Within DFT-PBEsol, the zirconium hafnium niobium silicide ZrHf₂NbSi₄ (space group Pmmm) is found to have a DOS within ~0.2 eV of E_F of 0.516 states/eV per atom.

Within DFT-PBEsol, the barium manganese antimonide BaMn₂Sb₂ (space group I4/mmm) (remark: not the ground state) is found to have a DOS within ~0.2 eV of E_F of 0.878 states/eV per atom, a spin polarization near the Fermi level of -41.48 % and a largest local magnetic moment (spin contribution) of 3.381 μB. In experiments on BaMn2Sb2 (I4/mmm), the ordered moment is 3.83 μB (tetragonal ThCr2Si2-type, single crystal, for Mn, 6 K, single-crystal neutron diffraction).

WMoN (space group I41md) (+1% uniaxial strain along [110]) was studied in LAK, where its DOS within ~0.2 eV of E_F equals 0.552 states/eV per atom.

MgCNi3 (space group Pm-3m) (at 12 GPa) was studied in LDA (VWN), where its DOS within ~0.2 eV of E_F equals 0.842 states/eV per atom.

the gold nickel boride AuNiB (space group Pmn2₁) was studied in LDA (VWN), where its DOS within ~0.2 eV of E_F equals 0.192 states/eV per atom.

Within TPSS, intermetallic AuIn₂Sn₂ (space group I4mm) is found to have a DOS within ~0.2 eV of E_F of 0.457 states/eV per atom.

BeAg2SiC2 (space group P-6m2) was studied in DFT (LDA), where its DOS within ~0.2 eV of E_F equals 0.276 states/eV per atom.

Within DFT (LDA), the tantalum chromium nitride Ta₂CrN₃ (space group P6̄m2) (under an applied pressure of 4 GPa) is found to have a DOS within ~0.2 eV of E_F of 0.453 states/eV per atom.

Within DFT-r2SCAN, SbNbTe₄ (space group P6̄m2) (+1.2% axial strain in the [11̄00] direction) is found to have a DOS within ~0.2 eV of E_F of 0.832 states/eV per atom.

HfScTi2Si4 (space group Pm) was studied in DFT-PBEsol, where its DOS within ~0.2 eV of E_F equals 0.468 states/eV per atom.

the hafnium niobium nitride Hf₂NbN₃ (space group P3̄m1) was studied in r²SCAN+rVV10, where its DOS within ~0.2 eV of E_F equals 0.301 states/eV per atom.

Within optB88-vdW, the gold copper oxide AuCuO₄ (space group Amm2) (under an applied pressure of 2 GPa) is found to have a DOS within ~0.2 eV of E_F of 0.621 states/eV per atom.

Within DFT-r2SCAN, the barium titanium niobium oxide Ba₂TiNbO₆ (space group P4/mmm) is found to have a DOS within ~0.2 eV of E_F of 0.208 states/eV per atom.

InB₂N₂Sb (space group P3m1) (under an applied pressure of 3 GPa) was studied in rev-vdW-DF2, where its DOS within ~0.2 eV of E_F equals 0.129 states/eV per atom.

Within DFT-PBEsol, CdFeOS (space group R3m) (remark: doubtful: the average over energy may be far from the value at the Fermi level itself, and can even change the other way) is found to have a DOS within ~0.2 eV of E_F of 0.703 states/eV per atom.

Within DFT-PBEsol, face-centered cubic Pt is found to have a DOS within ~0.2 eV of E_F of 1.791 states/eV per atom, a mean Fermi speed of 4.251 10⁵ m/s, a shear modulus (VRH average) of 66.13 GPa, a VRH-averaged elastic modulus E of 184.1 GPa, a C11 of 350.7 GPa and a C12 of 250.9 GPa. Experimentally, it has a shear modulus of 64 GPa (approximate, depends on sample preparation), a Young's modulus of 170 GPa (polycrystal, wire), a C11 of 358 GPa (extrapolated to 0 K) and a C12 of 250.7 GPa (cubic, single crystal).

Within GFN1-xTB (tight binding), a two-dimensional structure of niobium molybdenum sulfide NbMoS₄ (under an in-plane biaxial strain of -1%) is found to have a DOS within ~0.2 eV of E_F of 0.777 states/eV per atom, a strain energy of 1.611 meV atom⁻¹ and a mean normal membrane stress (tension positive) of -0.978 N/m.

Within revPBE, PdCoPt3Ni3 (space group P-4m2) is found to have a DOS within ~0.2 eV of E_F of 1.217 states/eV per atom, a spin polarization near the Fermi level of -63.24 % and a largest local magnetic moment (spin contribution) of 2.039 μB.

intermetallic CoCuAl₂ (space group P4/mmm) was studied in DFT-PBE, where its DOS within ~0.2 eV of E_F equals 0.483 states/eV per atom.

Sr3Ni2O5 (space group Immm) (-1.2% biaxial strain in the (100) plane) was studied in PBE+U (remark: doubtful), where its DOS within ~0.2 eV of E_F equals 0.228 states/eV per atom and its spin polarization near the Fermi level equals 12.02 %.

the vanadium tantalum germanide VTaGe₂ (space group Pmm2) was studied in MS2, where its DOS within ~0.2 eV of E_F equals 0.508 states/eV per atom and its mean Fermi speed equals 4.617 10⁵ m/s.

Within DFT (LDA), ZrWGeSi₃ (space group Amm2) is found to have a DOS within ~0.2 eV of E_F of 0.351 states/eV per atom.

NbW2PdSi5 (space group Cm) was studied in DFT-r2SCAN, where its DOS within ~0.2 eV of E_F equals 0.413 states/eV per atom.

Within LAK, the zinc mercury selenide ZnHgSe₂ (space group P4/mmm) (under an applied pressure of 1.5 GPa) is found to have a DOS within ~0.2 eV of E_F of 0.298 states/eV per atom and a mean Fermi speed of 6.103 10⁵ m/s.

Within DFT-PBE, Ti₃VC₂N₂ (space group R3̄m) (+1.6% axial strain in the [0001] direction) is found to have a DOS within ~0.2 eV of E_F of 0.409 states/eV per atom, a strain energy of 3.300 meV atom⁻¹ and an applied uniaxial stress (σ > 0 for tension) of 6.992 GPa.

B2 MgAu (space group Pm-3m) (at 5 GPa) was studied in DFT (LDA), where its DOS within ~0.2 eV of E_F equals 0.273 states/eV per atom and its mean Fermi speed equals 13.57 10⁵ m/s.

Within DFT-PBEsol, AlBSb2 (space group R3m) is found to have a DOS within ~0.2 eV of E_F of 0.078 states/eV per atom.

ZrVSe₂Te₂ (space group Pm) was studied in r²SCAN+rVV10, where its DOS within ~0.2 eV of E_F equals 0.364 states/eV per atom, its spin polarization near the Fermi level equals 57.80 % and its largest local magnetic moment (spin contribution) equals 1.684 μB.

Within revTPSS, fcc Cu is found to have a DOS within ~0.2 eV of E_F of 0.295 states/eV per atom and a mean Fermi speed of 11.00 10⁵ m/s.

L11 NiCu (space group R-3m) (at 3 GPa) was studied in DFT-PBEsol (remark: doubtful), where its DOS within ~0.2 eV of E_F equals 0.838 states/eV per atom.

intermetallic Co₃Ag (space group Pmmm) (+1.5% isotropic strain within the (001) plane) was studied in DFT-PBEsol, where its DOS within ~0.2 eV of E_F equals 1.104 states/eV per atom, its mean Fermi speed equals 2.776 10⁵ m/s, its spin polarization near the Fermi level equals -72.55 %, its largest local magnetic moment (spin contribution) equals 1.705 μB and its mean in-plane stress (negative in compression) equals 4.212 GPa.

the nickel zinc indium antimonide NiZnInSb (space group P3m1) was studied in WC, where its DOS within ~0.2 eV of E_F equals 0.398 states/eV per atom and its mean Fermi speed equals 7.660 10⁵ m/s.